Simulation summary

hexagonal ordered Ge0.4Si0.6 (P63/mmc, hexagonal) by DFT (PBEsol) => enthalpy of formation 0.29 eV/atom
trigonal Zn2Si (P-3m1, trigonal), on the lattice of Zn2Ga by r2SCAN meta-GGA => average nearest-neighbor distance 2.691 Å, mean distance d_avg of the 12 nearest atoms from the Si site 2.800 Å
trigonal manganese thiogallate (P-3m1, trigonal) by TASK (remark: not the ground state) => magnetization M 0.71 Bohr magnetons per atom
MgCd2WO6 (R3) by HSE06 hybrid DFT => enthalpy of formation -1.87 eV/atom
Ba2AlGa3O8 (P1) by DD-RSH-CAM+SOC => theoretical energy gap 7.17 eV
tetragonal Ni4AgAl5 (P4/mmm, tetragonal) by HSE06 hybrid DFT => enthalpy of formation -0.59 eV/atom
TiN (R3m) by HSE06 hybrid DFT => DOS within ~0.2 eV of E_F 0.089 states/eV per atom
tetragonal Tl2ZrBr5I (I4mm, tetragonal) by r2SCAN meta-GGA => enthalpy of formation -1.43 eV/atom
rutile GeO2 (P42/mnm), +5.4% shear strain between [001] and [100] by DFT (PBEsol) => lowest optical phonon frequency at Γ (imaginary shown as negative) 146.4 cm^-1, mean clamped-ion dielectric constant 4.480, static refractive index n(0) averaged over directions 2.117; vs observed: unstrained GeO2 (P42/mnm): electronic permittivity = 4.1 (in the basal plane); unstrained GeO2 (tetragonal, rutile, P42/mnm): refractive index = 2.05
tetragonal Ta2Ag (I4/mmm, tetragonal) by r2SCAN meta-GGA => V/N 17.7 Å^3/atom
tetragonal Rb2TeCl2Br4 (I4/m, tetragonal) by revPBE0 => theoretical smallest valence-to-conduction band gap at the same k-point 3.925 eV
monoclinic BaGeAs2O8 (C2/m, monoclinic), +1% biaxial strain in the (001) plane, other dimensions held by SevenNet-l3i5+D3(BJ) (machine-learned potential) => strain energy per atom 1.674 meV/atom, average of the two in-plane principal stresses (tension taken as positive) 1.842 GPa
monoclinic ZnPb3S4 (C2/m, monoclinic) by HSE06 hybrid DFT (remark: doubtful: it relaxed to a cell whose proportions differ from the given one's by over 8%) => enthalpy of formation -0.56 eV/atom
Ba2LaBiO6 (Fm-3m) by WC => enthalpy of formation -2.40 eV/atom
hexagonal TiPdGe (P-62m, hexagonal) by optB88-vdW => V/N 16.0 Å^3/atom; vs observed: volume = 15.52 Å³/atom (293 K, diffraction)
trigonal ZrPt2S2Se4 (P3m1, trigonal) by r2SCAN+D3(BJ) => V/N 21.6 Å^3/atom
orthorhombic HfPd (Cmcm, orthorhombic) by BEEF-vdW => lowest optical phonon frequency at Γ (imaginary shown as negative) 86.62 cm^-1
orthorhombic Ga6NPSb4 (Pmm2, orthorhombic) by DFT (PBEsol) => V/N 23.5 Å^3/atom
HgZn4Te5 (I-4m2) by DFT-LDA => directionally averaged hole effective mass (harmonic mean) 0.097 m₀
Ruddlesden-Popper Ba2ZrO4 (I4/mmm, tetragonal) by r2SCAN+D3(BJ) => V/N 16.8 Å^3/atom; vs observed: volume = 17.16 Å³/atom (diffraction)
anti-CdI2-type ditungsten carbide by optB88-vdW => DOS within ~0.2 eV of E_F 0.507 states/eV per atom, average v_F 6.592 10⁵ m/s
Ca4AsSeSCl (I-4m2) by DFT (PBEsol) => V/N 24.3 Å^3/atom
cubic Ni7Ge (Fm-3m, cubic) by PET-OMat-S (machine-learned potential) => lowest optical phonon frequency at Γ (imaginary shown as negative) 119.5 cm^-1
orthorhombic HfV3O8 (Immm, orthorhombic) by AM05 => magnetization M 0.25 Bohr magnetons per atom